Calculated properties

## TiRhPdSn (No. 216), at 15 GPa
PET-OMat-S (machine-learned potential) results
volume: 15 Å³/atom

## GdGa$_{2}$AlO$_{6}$ (No. 8), at 3 GPa
PBE results
largest single-site spin moment (m$_{max}$): 6.769 μ_B

## cubic cesium silver antimony bromide, -3% biaxial strain in the (001) plane, other dimensions held
LDA results
calculated smallest direct gap: 1.783 eV

## ordered ZnTe$_{0.75}$S$_{0.25}$ (No. 215), -0.8% biaxial strain in the (001) plane
PBE results
calculated smallest direct gap: 1.129 eV

## cinnabar-type mercury telluride, on the lattice of CdTe
HSE06@PBE results
calculated band gap: 0.7 eV
experiment: unstrained HgTe (F-43m): band gap = 0 eV (a semimetal, at an unstated temperature)

## cadmium silicon arsenide (No. 156)
PET-MAD-S 1.6 (machine-learned potential) results
volume: 25 Å³/atom

## ordered LiCl$_{0.2}$Br$_{0.8}$ (No. 139)
PBEsol+D3 results
remark: without LO-TO splitting
highest Γ-point phonon frequency: 373 cm⁻¹

## NaAgClBr (No. 160), -1.5% biaxial strain in the (0001) plane
PET-OMat-S (machine-learned potential) results
volume: 24 Å³/atom

## Zr2N (P42/mnm), +3.6% uniaxial strain along [001]
PBEsol results
density of states N(E) averaged over approximately E$_{F}$ ± 0.2 eV: 0.534 states/eV per atom
ΔE vs. the undeformed cell: 19.14 meV atom⁻¹
stress along the uniaxial loading direction (positive for tension): 10.59 GPa

## NiCu (P-6m2)
WC results
density of states at the Fermi energy: 0.769 states/eV per atom
mean Fermi speed: 3.790 10⁵ m/s
total energy with respect to the CuPt structure type: 14.15 meV atom⁻¹

## CoNiSi (No. 216)
PET-OMat-S (machine-learned potential) results
remark: without LO-TO splitting
highest Γ-point phonon frequency: 324 cm⁻¹

## Ba2SrTi3O9 (Cm), +2.25% biaxial strain in the (001) plane
PBEsol results
a-axis lattice constant: 5.749 angstrom
unit-cell parameter b: 17.19 angstrom
c-axis length: 3.890 angstrom
density: 5.613 g/cm^3
mean nearest-neighbor separation: 2.050 angstrom
shortest Ba–neighbor distance in the first coordination shell: 2.749 angstrom

## ordered MnSe$_{0.75}$Te$_{0.25}$ (No. 8), on the lattice of Zn4Se3Te
PBEsol results
total magnetic moment per atom: 2.4 Bohr magnetons per atom

## Sn3Si5 (P-43m), +2.4% uniaxial strain along [111]
PBEsol results
ΔE vs. the undeformed cell: 5.512 meV atom⁻¹
stress along the uniaxial loading direction (positive for tension): 2.919 GPa

## Cu2Ru2AsSb (P4mm)
PET-OMat-S (machine-learned potential) results
Voigt–Reuss–Hill shear modulus: 32.30 GPa
Hill-averaged Young's modulus: 89.54 GPa
C$_{11}$: 191.7 GPa
C$_{12}$: 76.28 GPa
C$_{13}$: 108.2 GPa
C$_{33}$: 223.0 GPa

## ordered Zr$_{0.5}$Ti$_{0.5}$Si$_{2}$ (No. 12), +1.6% biaxial strain in the (100) plane
PBE results
density of states N(E) averaged over approximately E$_{F}$ ± 0.4 eV: 0.286 states/eV per atom

## scandium tantalate (No. 65), on the lattice of VTaO4
PBEsol results
mean nearest-neighbor separation: 1.956 angstrom
mean bond length between the Sc site and its 6 nearest neighbours: 2.028 angstrom

## tungsten dioxide, sheet
PBE0@PBE results
calculated smallest direct gap: 3.394 eV

## ordered Ta$_{0.5}$Nb$_{0.5}$P (No. 44)
PET-MAD-S 1.6+D3(BJ) (machine-learned potential) results
bulk modulus: 173 GPa

## ordered Hf$_{0.5}$Zr$_{0.5}$MoN$_{2}$ (No. 187), +1% biaxial strain in the (0001) plane
PBE results
lattice strain Δd/d$_{0}$ of the (0001) planes: -0.542 %

## Ga$_{4}$Al$_{3}$As$_{7}$ (No. 160)
PET-OMat-S (machine-learned potential) results
remark: without LO-TO splitting
highest Γ-point phonon frequency: 365 cm⁻¹

## MgGeZnO3 (P3m1), on the lattice of MgCdZnO3
PBEsol results
lowest ω$_{opt}$(Γ) (< 0 if imaginary): -43.48 cm⁻¹

## ordered W$_{0.5}$Mo$_{0.5}$Se$_{1.5}$Te$_{0.5}$, sheet, +1.5% uniaxial strain along a shortest lattice vector, other dimensions held
Stillinger-Weber (force field) results
ΔE vs. the undeformed cell: 2.496 meV atom⁻¹
uniaxial stress (tension positive): 1.617 N/m

## BiSbI$_{6}$, sheet, +2% uniaxial strain along a shortest lattice vector, other dimensions held
PBE results
electron affinity χ: 4.1 eV